DFT results

compound; space group; case; functional; remark; volume [Å³/atom]; experiment
NiAs-type aluminum arsenide; -; -; GFN1-xTB (tight binding); doubtful: it relaxed to a cell whose proportions differ from the given one's by over 8%; 16.7; AlAs (F-43m): volume 22.67 Å³/atom (diffraction)
ordered Ge₀.₇₅Si₀.₂₅; P-4m2, no. 115; external pressure of 2 GPa; PET-MAD-S 1.6+D3(BJ) (machine-learned potential); -; 21.3; -
LaSr₄; R-3m, no. 166; -; AM05; -; 46.2; -
ordered Mg₀.₂Cd₀.₄Hg₀.₄Se; I-4m2, no. 119; -2.4% uniaxial deformation along [110]; r2SCAN meta-GGA; -; 28.5; -